We ran GFN1-xTB (tight binding) on Al4P3As in #121 and found that its Hill shear modulus is 35.98 GPa, its VRH Young's modulus is 92.05 GPa, its elastic constant C11 is 101.2 GPa, its elastic constant C12 is 53.68 GPa, its elastic constant C13 is 53.69 GPa and its elastic constant C33 is 100.8 GPa.

When diamond cubic Si in Fd-3m is calculated with DFT-r2SCAN, the Hill shear modulus is 69.40 GPa, the VRH Young's modulus is 168.0 GPa, the elastic constant C11 is 167.9 GPa, the elastic constant C12 is 60.97 GPa and the elastic constant C44 is 82.62 GPa. Measurements on Si (Fd-3m) find a shear modulus of 66.7 GPa (298 K, Voigt-Reuss-Hill average), a Young's modulus of 160 GPa (roughly), a C11 of 166 GPa (diamond, ultrasonic wave propagation), a C12 of 64.98 GPa and a C44 of 79.6 GPa (cubic, single crystal, 298 K).

We ran PET-OMat-S (machine-learned potential) on VNbTi2O8 in #71 and found that its Hill shear modulus is 89.02 GPa and its VRH Young's modulus is 232.4 GPa.

When HgAg2O2 in #139 is calculated with MACE-MPA-0 (machine-learned potential), the Hill shear modulus is 14.38 GPa, the VRH Young's modulus is 40.47 GPa, the elastic constant C11 is 90.40 GPa, the elastic constant C12 is 41.79 GPa, the elastic constant C13 is 77.22 GPa and the elastic constant C33 is 158.8 GPa.

When gamma titanium monoaluminide is calculated with PET-OMAD-S (machine-learned potential), the Hill shear modulus is 62.65 GPa, the VRH Young's modulus is 157.2 GPa, the elastic constant C11 is 171.4 GPa, the elastic constant C12 is 59.02 GPa, the elastic constant C13 is 83.63 GPa and the elastic constant C33 is 168.0 GPa. Measurements on TiAl (L1_0, P4/mmm) find a Young's modulus of 173 GPa (298 K). Measurements on TiAl (γ, P4/mmm) find a shear modulus of 75.7 GPa (298 K).

When Mg3HgS2Se2 in #156 is calculated with SevenNet-0 (machine-learned potential), the Hill shear modulus is 15.30 GPa, the VRH Young's modulus is 41.42 GPa, the elastic constant C11 is 68.61 GPa, the elastic constant C12 is 40.18 GPa, the elastic constant C13 is 30.58 GPa and the elastic constant C33 is 84.43 GPa.

We ran SevenNet-0 (machine-learned potential) on stannite AZTS and found that its Hill shear modulus is 13.46 GPa, its VRH Young's modulus is 37.10 GPa, its energy per atom referenced to the Pmn21 structure is 6.73 meV per atom, its Hill-averaged Poisson ratio is 0.378, its v_L (polycrystal) is 3.848 km/s and its v_t (polycrystal) is 1.705 km/s.

When AlInO3 in #161 is calculated with DFT-PBE, the Hill shear modulus is 96.03 GPa, the VRH Young's modulus is 241.3 GPa, the elastic constant C11 is 351.2 GPa, the elastic constant C12 is 140.0 GPa and the elastic constant C13 is 77.64 GPa.